Computed values

Experiment gives BaNbO3 (Pm-3m) a volume of 13.18 Å³/atom (diffraction). cubic perovskite BaNbO3 [Pm-3m] was studied in LDA, where its volume per atom equals 13.2 Å^3/atom.

Within PBEsol+D3(BJ)-ATM, BeCdO2 [P-4m2] is found to have a volume per atom of 10.5 Å^3/atom.

Within r2SCAN, InGaSe2 [P-1] is found to have a volume per atom of 27.8 Å^3/atom.

Within PBEsol, ScMnNi4 [F-43m] is found to have a volume per atom of 12.4 Å^3/atom.

Within Stillinger-Weber (force field), HgZnSSe [P3m1] (+1% biaxial strain in the (0001) plane) is found to have a volume per atom of 24.0 Å^3/atom.

InAl2NAs2 [P3m1] (-1.5% biaxial strain in the (0001) plane) was studied in r2SCAN, where its volume per atom equals 19.7 Å^3/atom.

Nb4Mo3Ni [Pmmm] was studied in HSE06, where its volume per atom equals 16.0 Å^3/atom.

Within SevenNet-0 (machine-learned potential), ScCu5 [F-43m] is found to have a volume per atom of 13.5 Å^3/atom.

Within LDA, LaGaZn [C2/m] is found to have a volume per atom of 21.2 Å^3/atom.

Within PBEsol, Li5Pd [P-62m] is found to have a volume per atom of 15.7 Å^3/atom.

Mg4O3S [I-42m] (at 12 GPa) was studied in BEEF-vdW, where its volume per atom equals 12.0 Å^3/atom.

Experimentally, SrCl2 (Fm-3m) has a volume of 28.30 Å³/atom (diffraction). SrCl2 [Pnma] was studied in PBEsol, where its volume per atom equals 29.2 Å^3/atom.

Within PBEsol, BaO4IBr [Aea2] is found to have a volume per atom of 19.5 Å^3/atom.

Within HSE03, In5N2PSbAs [Cm] is found to have a volume per atom of 22.8 Å^3/atom.

Within r2SCAN, Sc4As3N [Pm-3m] is found to have a volume per atom of 18.5 Å^3/atom.

In the lab, unstrained TaS2 (Fmm2) shows a volume of 35.06 Å³/atom (diffraction). Within LDA, 3R-TaS2 (-1% uniaxial strain along [0001]) is found to have a volume per atom of 18.1 Å^3/atom.

Within PBEsol, LiSr2AgSb2 [P-6m2] is found to have a volume per atom of 27.2 Å^3/atom.

CdSiN2 [I-42d] (at 6 GPa) was studied in SCAN+rVV10, where its volume per atom equals 11.4 Å^3/atom.

Within r2SCAN, Ca2Pt3Si [R-3m] is found to have a volume per atom of 17.9 Å^3/atom.

CsRbH2 [R3m] was studied in HSE06, where its volume per atom equals 29.7 Å^3/atom.

TaRu3AlZn [I4/mmm] was studied in PBEsol, where its volume per atom equals 14.0 Å^3/atom.

CaAgRhH6 [F-43m] (+1.5% uniaxial strain along [001]) was studied in r2SCAN, where its volume per atom equals 9.6 Å^3/atom.

Ba2Ir2Zn [Immm] was studied in PET-OMat-S (machine-learned potential), where its volume per atom equals 25.7 Å^3/atom.

Within LDA, Cd5SSe3Te [R3m] (-1.2% uniaxial strain along [11-20]) is found to have a volume per atom of 27.2 Å^3/atom.

Within r2SCAN+rVV10, MnPtS4 [P-1] is found to have a volume per atom of 18.8 Å^3/atom.

Within PBEsol, MgHf2Ir3 [P4/mmm] is found to have a volume per atom of 16.4 Å^3/atom.

Sr3CaS2O2 [Cmmm] was studied in r2SCAN, where its volume per atom equals 22.2 Å^3/atom.

Within MACE-MPA-0 (machine-learned potential), Zr2Si3C4Ge [I-4m2] is found to have a volume per atom of 14.3 Å^3/atom.

Within PBEsol, Ba4AsSe2I [P2/m] is found to have a volume per atom of 37.2 Å^3/atom.

InAlP2 [P-4m2] (+0.5% biaxial strain in the (110) plane) was studied in PBEsol, where its volume per atom equals 22.9 Å^3/atom.

Within HISS, Ca2RhNiZn [Imm2] (at 3 GPa) is found to have a volume per atom of 19.0 Å^3/atom.

Within HSE06, SrBeSbH [P3m1] (+3% uniaxial strain along [0001]) is found to have a volume per atom of 19.4 Å^3/atom.